Computed values

Compound  Space group  Case  Method  Remark  Result  lab value
monoclinic Sc4H11F  Cm  -  r2SCANh  -  computed largest spacing between adjacent energy levels near the Fermi level 0.627 eV; computed highest occupied to lowest unoccupied eigenvalue gap 0.627 eV  -
cubic AlVO4  F-43m  -  HSEsol  -  computed largest spacing between adjacent energy levels near the Fermi level 4.931 eV; computed highest occupied to lowest unoccupied eigenvalue gap 4.931 eV  -
lithium niobite (LiNbO2)  -  -  HSE06 hybrid DFT  -  computed largest spacing between adjacent energy levels near the Fermi level 2.443 eV; computed highest occupied to lowest unoccupied eigenvalue gap 2.443 eV  -
monoclinic Sc5Al3N8  P2/m  -  HISS  -  computed largest spacing between adjacent energy levels near the Fermi level 2.100 eV; computed highest occupied to lowest unoccupied eigenvalue gap 2.100 eV  -
tetragonal Mg2CdHgSe4  I-42m  tellurium-for-selenium substitution, 1 in every 16 substituted  DD-r2SCANH  -  computed largest spacing between adjacent energy levels near the Fermi level 2.266 eV; computed highest occupied to lowest unoccupied eigenvalue gap 2.266 eV  -
triclinic CuIn2Se3Cl  P1  mercury-for-indium substitution (site 1 of 2), 1 in every 10 substituted  HSE06 hybrid DFT  -  computed largest spacing between adjacent energy levels near the Fermi level 1.464 eV; computed highest occupied to lowest unoccupied eigenvalue gap 0.000 eV  -
monoclinic MgV2O6  C2/m  -  LDA+U  doubtful: a label or description may not fit the structure that was computed  computed largest spacing between adjacent energy levels near the Fermi level 2.635 eV; computed highest occupied to lowest unoccupied eigenvalue gap 2.635 eV  -
rhombohedral HfNb3O6  R-3  lanthanum-for-hafnium substitution, 1 in every 4 substituted  DD-RSH-CAM  -  computed largest spacing between adjacent energy levels near the Fermi level 1.284 eV; computed highest occupied to lowest unoccupied eigenvalue gap 1.010 eV; total spin magnetic moment of the cell 1 μB; largest local spin magnetic moment μ_spin 0.176 μB  -
monoclinic Rb3BAs2  C2/c  -  HSE06 hybrid DFT  -  computed largest spacing between adjacent energy levels near the Fermi level 1.973 eV; computed highest occupied to lowest unoccupied eigenvalue gap 1.973 eV  -
beta-InSe  -  -  r2SCAN+D3(BJ)  -  computed largest spacing between adjacent energy levels near the Fermi level 0.898 eV; computed highest occupied to lowest unoccupied eigenvalue gap 0.898 eV  band gap 1.34 eV (as the energy of the lowest free exciton, at 17 K, by optical absorption, on a single crystal)
rhombohedral Cd4Zn3S4Se3  R3m  -  r2SCAN+rVV10  -  computed largest spacing between adjacent energy levels near the Fermi level 1.169 eV; computed highest occupied to lowest unoccupied eigenvalue gap 1.169 eV  -
In5As3S3  Pm  neutral As vacancy (site 2 of 2), 33-atom cell  HSE06 hybrid DFT  -  computed largest spacing between adjacent energy levels near the Fermi level 0.749 eV; computed highest occupied to lowest unoccupied eigenvalue gap 0.000 eV  -
rhombohedral CdZn3Se4  R3m  -  HSE06 hybrid DFT  -  computed largest spacing between adjacent energy levels near the Fermi level 1.894 eV; computed highest occupied to lowest unoccupied eigenvalue gap 1.894 eV  CdZn3Se4 (alloy, F-43m): band gap 2.46 eV (film, 15 K, photoluminescence)
Ba2SrSeO6  Fm-3m  H substituting for O, 1 in 24  HSE06 hybrid DFT  doubtful: a missing or small moment may come from starting with too little spin, or none  computed largest spacing between adjacent energy levels near the Fermi level 2.509 eV; computed highest occupied to lowest unoccupied eigenvalue gap 0.000 eV  -
tetragonal BaWO4  -  lutetium-for-barium substitution, 1 in every 4 substituted  HISS  -  computed largest spacing between adjacent energy levels near the Fermi level 4.252 eV; computed highest occupied to lowest unoccupied eigenvalue gap 0.735 eV; largest local spin magnetic moment μ_spin 0.388 μB  -
trigonal AgAlS2  P3m1  lead-for-aluminum substitution, 1 in every 9 substituted  r2SCAN meta-GGA  -  computed largest spacing between adjacent energy levels near the Fermi level 1.230 eV; computed highest occupied to lowest unoccupied eigenvalue gap 0.000 eV  AgAlS2 (I-42d): band gap 3.19 eV (the energy of the direct band-edge exciton, at 300 K, by thermoreflectance spectroscopy, on a single crystal)
monoclinic Y2Sc3AlN6  Pm  neutral nitrogen vacancy (site 3 of 6), cell size N_atoms = 24  DFT (PBEsol)  -  computed largest spacing between adjacent energy levels near the Fermi level 0.497 eV; computed highest occupied to lowest unoccupied eigenvalue gap 0.000 eV  -
α-AgGaO2  -  -  HSEsol  -  computed largest spacing between adjacent energy levels near the Fermi level 2.081 eV; computed highest occupied to lowest unoccupied eigenvalue gap 2.081 eV  band gap 2.5 eV (3-layer polytype, powder, diffuse reflectance)
rhombohedral Na2CaSnBr6  R3  -  DFT-LDA  -  computed largest spacing between adjacent energy levels near the Fermi level 3.370 eV; computed highest occupied to lowest unoccupied eigenvalue gap 3.370 eV  -
Sc3In3Ga2N8  C2/m  -  AM05  -  computed largest spacing between adjacent energy levels near the Fermi level 1.396 eV; computed highest occupied to lowest unoccupied eigenvalue gap 1.396 eV  -
delafossite AgAlO2  R-3m  Te substituting for Ag, 25% Te  HSE06 hybrid DFT  -  computed largest spacing between adjacent energy levels near the Fermi level 2.006 eV; computed highest occupied to lowest unoccupied eigenvalue gap 0.000 eV  undoped AgAlO2 (3-layer polytype, R-3m): band gap 3.2 eV (powder, diffuse reflectance)
rhombohedral GaAlS3  R32  neutral sulfur vacancy (site 1 of 2), cell size N_atoms = 70  HSE06 hybrid DFT  -  computed largest spacing between adjacent energy levels near the Fermi level 2.026 eV; computed highest occupied to lowest unoccupied eigenvalue gap 2.026 eV  -
monoclinic KPO2H2  C2/c  germanium-for-phosphorus substitution, 1 in every 4 substituted  HSE06 hybrid DFT  -  computed largest spacing between adjacent energy levels near the Fermi level 5.138 eV; computed highest occupied to lowest unoccupied eigenvalue gap 0.875 eV; total spin magnetic moment of the cell 1 μB; largest local spin magnetic moment μ_spin 0.320 μB  -
tetragonal Zn2GeO4  I4_1/amd  gallium-for-germanium substitution, 1 in every 4 substituted  r2SCAN meta-GGA  -  computed largest spacing between adjacent energy levels near the Fermi level 1.998 eV; computed highest occupied to lowest unoccupied eigenvalue gap 0.000 eV  undoped Zn2GeO4 (R-3): band gap 4.68 eV